Computed values

crystal	space group	system	theory	calculated band gap [eV]	experimental value
ordered Al4Sb0.5As2.5Bi	I-42m	-	HSE06@PBE	1.04	-
WMo3	P4/mmm	(110) surface, 8.9 Å film	PBEsol	0.00	-
AlGaS3	C2/m	-	PBEsol	1.57	-
CdInSrSb2	P3m1	-	r2SCAN	0.00	-
TiGeO4	Pnc2	-	B3LYP	4.40	-
rock salt barium monoxide(001)	Fm-3m	8.4 Å slab	PBEsol	2.08	bulk BaO (Fm-3m): band gap 3.95 eV
Co3Ti3Si2Ge	P-6	-	r2SCAN	0.00	-
α-germanium monoselenide	-	two-dimensional crystal, 3-layer	HSE06	1.43	GeSe (Pnma): band gap 1.26 eV (nanostructure, 4 layers, diffuse reflectance)